Calculated properties

HISS+SOC run on 4H-tin disulfide (space group #186) finished: calculated smallest direct gap = 2.844 eV; vs lab value: SnS2 (P-3m1): smallest direct gap 2.88 eV (optical measurement)
PBEsol0 run on SrLa2SnO6 (space group R-3) finished: calculated smallest direct gap = 6.442 eV
PBEsol run on Pb4Se2STe (space group #8), +2% uniaxial deformation along [001] finished: calculated smallest direct gap = 0.326 eV
HSE06 run on InScMo2O8 (space group P-3m1), on the lattice of InAlMo2O8 finished: calculated smallest direct gap = 3.312 eV